Simulation summary

PET-OMAD-S (machine-learned potential) gives TiMoSi2 (titanium molybdenum silicide) (space group Pmm2) (remark: without LO-TO splitting) an ω_max(Γ) of 446 cm-1.

DFT (PBEsol) predicts that Ta5MoCN5 (space group P3m1) (remark: without LO-TO splitting) has an ω_max(Γ) of 702 cm-1.

DFT (PBEsol) gives TaPtAl intermetallic (space group F-43m) (remark: without LO-TO splitting) an ω_max(Γ) of 292 cm-1.

r2SCAN+D3(BJ) predicts that InS (space group Fmm2) (remark: without LO-TO splitting) has an ω_max(Γ) of 296 cm-1. When InS (Pnnm) is measured, the highest zone-centre phonon is 317.6 cm⁻¹ (single crystal, 300 K, Raman scattering).

MACE-MPA-0 (machine-learned potential) gives CuPdP (space group P4/nmm) (remark: without LO-TO splitting) an ω_max(Γ) of 314 cm-1.

DFT (r2SCAN) predicts that TiAlC2 (titanium aluminum carbide) (space group P4/mmm) (with the lattice vectors of HfAlC2) (remark: without LO-TO splitting) has an ω_max(Γ) of 523 cm-1.

DFT (PBEsol) gives Al3InS6 (aluminum indium sulfide) (space group R3) (remark: without LO-TO splitting) an ω_max(Γ) of 389 cm-1.

hybrid DFT (HSE06) gives Pd3In (space group Pm-3m) (remark: without LO-TO splitting) an ω_max(Γ) of 193 cm-1.

hybrid DFT (HSE06) gives Cr3Ge (chromium germanide) (space group Pm-3n) (remark: without LO-TO splitting) an ω_max(Γ) of 341 cm-1.

DFT (LDA) gives ScAgZn2 intermetallic (space group Fm-3m) (remark: without LO-TO splitting) an ω_max(Γ) of 257 cm-1.

PET-OMat-S (machine-learned potential) gives NaGeCl3 (space group R3c) (remark: without LO-TO splitting) an ω_max(Γ) of 298 cm-1.

DFT (r2SCAN) gives ScGaSe2O6F2 (space group Pm) (remark: without LO-TO splitting) an ω_max(Γ) of 899 cm-1.

DFT (PBEsol) gives ScLiSSe (space group R3m) (remark: without LO-TO splitting) an ω_max(Γ) of 433 cm-1.

MACE-MPA-0 (machine-learned potential) predicts that CrCuTe4 (chromium copper telluride) (space group P2/m) (+1.5% (100) biaxial strain) (remark: without LO-TO splitting) has an ω_max(Γ) of 201 cm-1.

DFT (PBEsol) gives MgTiRhIn (space group F-43m) (remark: without LO-TO splitting) an ω_max(Γ) of 314 cm-1.

PET-OMAD-S (machine-learned potential) predicts that Hf3TaBi2P2 (hafnium tantalum bismuth phosphide) (space group P3m1) (remark: without LO-TO splitting) has an ω_max(Γ) of 410 cm-1.

PET-OMAD-S+D3(BJ) (machine-learned potential) gives In2AlP2As (space group I-4m2) (-1.6% biaxial strain in the (001) plane) (remark: without LO-TO splitting) an ω_max(Γ) of 421 cm-1.

DFT (PBEsol) predicts that GeBiF5 (space group C2/c) (remark: without LO-TO splitting) has an ω_max(Γ) of 493 cm-1.

BEEF-vdW gives HfSe (hafnium selenide) (space group P-6m2) (with the lattice vectors of TiSe) (remark: without LO-TO splitting) an ω_max(Γ) of 272 cm-1.

DFT (PBEsol) gives Sc3Au2Sn3 intermetallic (space group P-62m) (remark: without LO-TO splitting) an ω_max(Γ) of 228 cm-1.

hybrid DFT (HSE06) predicts that Pd3In2 intermetallic (space group I4/mmm) (with the lattice vectors of Pd3Al2) (remark: without LO-TO splitting) has an ω_max(Γ) of 237 cm-1.

hybrid DFT (HSE06) predicts that osmium tetraphosphide (space group C2221) (with the lattice vectors of FeP4) (remark: without LO-TO splitting) has an ω_max(Γ) of 638 cm-1.

DFT (PBEsol) gives NaSrInF6 (sodium strontium indium fluoride) (space group P312) (remark: without LO-TO splitting) an ω_max(Γ) of 485 cm-1.

PET-OMat-S (machine-learned potential) predicts that Hf3CN2 (space group Immm) (remark: without LO-TO splitting) has an ω_max(Γ) of 603 cm-1.

DFT (PBEsol) predicts that monoclinic yttrium niobate (remark: without LO-TO splitting) has an ω_max(Γ) of 801 cm-1. When YNbO4 (C2/c) is measured, the highest zone-centre phonon is 815 cm⁻¹ (M fergusonite (monoclinic), powder, Raman-active modes only, Raman spectroscopy).

DFT (r2SCAN) gives ε1-copper germanide (biaxially strained by +3% in the (010) plane, cell otherwise fixed) (remark: without LO-TO splitting) an ω_max(Γ) of 201 cm-1.

hybrid DFT (HSE06) predicts that BaMnAs (barium manganese arsenide) (space group P4/nmm) (remark: doubtful: it relaxed to a cell whose proportions differ from the given one's by over 8%; without LO-TO splitting) has an ω_max(Γ) of 205 cm-1.

PET-OMat-S (machine-learned potential) predicts that Pt6GaSb (platinum gallium antimonide) (space group Fm-3m) (remark: without LO-TO splitting) has an ω_max(Γ) of 180 cm-1.

DFT (PBEsol) predicts that tantala (space group Cmmm) (+1% (001) biaxial strain) (remark: without LO-TO splitting) has an ω_max(Γ) of 811 cm-1.

DFT (PBEsol) gives Sr2PI (space group P-3m1) (remark: without LO-TO splitting) an ω_max(Γ) of 240 cm-1.

hybrid DFT (HSE06) predicts that Co4Mn3Fe intermetallic (space group Im-3m) (remark: without LO-TO splitting) has an ω_max(Γ) of 273 cm-1.

DFT (PBEsol) gives Ta2FeCoPd4 (space group Cmmm) (remark: without LO-TO splitting) an ω_max(Γ) of 255 cm-1.